Computed values

dolomite (MgCaC₂O₆), -1.2% equibiaxial strain in (0001) by PBEsol => lowest zone-centre optic mode frequency (negative when imaginary) 140.8 1/cm, average electronic part of the relative permittivity 2.811, orientationally averaged refractive index in the long-wavelength limit 1.677, Δn (ne − no) -0.183; vs experiment: unstrained MgCaC2O6 (dolomite, R-3): refractive index 1.622 (single crystal, at 589 nm, mean of principal indices), size of the birefringence 0.179 (at 589 nm)
monoclinic ordered SbCl₁.₅Br₁.₅ [#6] by PET-OMat-S (machine-learned potential) (remark: doubtful: it includes the strain energy of another functional's geometry) => E_form -0.86 eV atom⁻¹
Ga5P4As [R3m] by MACE-MPA-0+D3(BJ) (machine-learned potential) => cell volume per atom 20.7 A^3/atom
trigonal ordered Cd₀.₅Zn₀.₅Se [#156] by PBE+D3 => modulus of rigidity (Hill average) 18.83 GPa, Young's modulus (Voigt–Reuss–Hill average) 50.70 GPa, elastic stiffness constant C11 79.58 GPa, elastic stiffness constant C12 43.71 GPa, elastic stiffness constant C13 36.76 GPa
orthorhombic V₃WO₈ [#47] by PW91 => E_form -2.49 eV atom⁻¹
InScSb₂Te₆, two-dimensional (2D) nanosheet by MS2 (remark: doubtful) => electron affinity χ 4.67 eV
monoclinic ordered Sn₀.₂₅Si₀.₇₅O₂ [#12] by HSE06@PBE => calculated smallest valence-to-conduction band gap at the same k-point 5.035 eV
SrPbSnTiO6 [I-4], -0.75% biaxial strain in the (100) plane by HSE06 => calculated smallest valence-to-conduction band gap at the same k-point 4.525 eV
orthorhombic AuLa₂Ge₃Si₃ [#38], under 1 GPa by PBE => DOS within ~0.2 eV of EF 0.270 states/eV per atom
LaPt2B [P6222] by PBEsol => calculated electronic band gap 0.00 eV
trigonal ordered Ga₀.₇₅Al₀.₂₅N [#156] by PBEsol => cell volume per atom 11.1 A^3/atom
orthorhombic Ba₂SI₂ [#72], uniaxially strained by -3% along [010] by PET-MAD-S 1.6 (machine-learned potential) => strain energy 3.942 meV/atom, σ_uniaxial (tensile > 0) -0.956 GPa
orthorhombic tridymite (SiO2) [C2221] by LDA => calculated electronic band gap 7.13 eV; vs experiment: SiO2 (amorphous, fused silica): band gap 9.0 eV (298 K)
thortveitite-type V₂Cd₂O₇ by PET-MAD-S 1.6 (machine-learned potential) => cell volume per atom 14.0 A^3/atom; vs experiment: V2Cd2O7 (P-1): volume 12.79 Å³/atom (296 K, diffraction)
trigonal Ga₃P₂As [#156], fixed Al₃P₂As cell by PBEsol (remark: without LO-TO splitting) => highest Γ-point phonon frequency 360 1/cm
SbSI [P21/m] by PBE+D3(BJ) => E_form -0.51 eV atom⁻¹; vs experiment: SbSI (phase not stated): formation enthalpy -25.4 kcal/mol (vapour pressure measurement)
TiGeO4 [Cmmm], +0.5% biaxial strain in the (010) plane by PBE => cell volume per atom 10.5 A^3/atom
HfTi3O8 [Immm], +1.5% biaxial strain in the (001) plane by PET-OMat-S (machine-learned potential) => cell volume per atom 11.5 A^3/atom
tetragonal MgSnO₂ [#99] by PBE+D3(BJ) => cell volume per atom 17.2 A^3/atom
orthorhombic TaAgCs₂S₄ [#70] by PBEsol => cell volume per atom 31.2 A^3/atom; vs experiment: volume 32.40 Å³/atom (diffraction)
tetragonal CuI, +2% [110] uniaxial strain, lateral dimensions fixed by r2SCAN+rVV10 => lowest zone-centre optic mode frequency (negative when imaginary) -58.30 1/cm
tetragonal Os₂ThGe₂ [#139] by SevenNet-0 (machine-learned potential) => modulus of rigidity (Hill average) 23.64 GPa, Young's modulus (Voigt–Reuss–Hill average) 67.29 GPa, elastic stiffness constant C11 185.7 GPa, elastic stiffness constant C12 116.3 GPa, elastic stiffness constant C13 128.9 GPa, elastic stiffness constant C33 195.4 GPa
MnGa2O4 [Fd-3m], +1.5% uniaxial strain along [110] by PBEsol => crystallographic density Dx 5.693 g/cm³, mean NN distance 2.001 Å, shortest Mn–neighbor distance in the first coordination shell 2.017 Å, maximum first-shell bond length around manganese 2.022 Å, mean ε_trans -0.505 %
Sn₃SrO₄, two-dimensional (2D) nanosheet by PBEsol => mean NN distance 2.205 Å, distance between the outermost atomic planes 2.328 Å, lattice parameter a 5.532 Å
hexagonal WNbS₂Se₂ [#187] by r2SCAN => DOS within ~0.2 eV of EF 0.428 states/eV per atom
4H-Ge, +2.25% equibiaxial strain in (0001) by PBE+rVV10L => cell volume per atom 24.8 A^3/atom; vs experiment: unstrained Ge (Fd-3m): volume 22.64 Å³/atom (298 K, diffraction)
monoclinic PtZrSe₄ [#10], under 1.5 GPa by PBE+D3(BJ) => lattice parameter a 5.778 Å, cell length b 3.741 Å, cell length c 5.959 Å, crystallographic density Dx 7.777 g/cm³, mean NN distance 2.578 Å, shortest Se–neighbor distance in the first coordination shell 2.545 Å
hexagonal SiC [#187] by PBEsol => cell volume per atom 9.0 A^3/atom; vs experiment: SiC (24-layer polytype, R3m): volume 10.37 Å³/atom (diffraction)
trigonal Hf₃CN₂ [#164] by r2SCAN => calculated electronic band gap 0.00 eV
trigonal In₅Cu₂Ag₅ [#156] by rev-vdW-DF2 => lattice parameter a 3.073 Å, cell length c 28.60 Å, crystallographic density Dx 8.807 g/cm³, mean NN distance 2.859 Å
IrO₂, two-dimensional (2D) nanosheet by MACE-MPA-0 (machine-learned potential) => average two-dimensional elastic modulus E2D 57.47 N/m
tetragonal Al₈Fe₄Lu [#139] by PBE => calculated gap between occupied and unoccupied bands at the sampled k-points (may overestimate the band gap, reported as 0 below 0.1 eV) 0.00 eV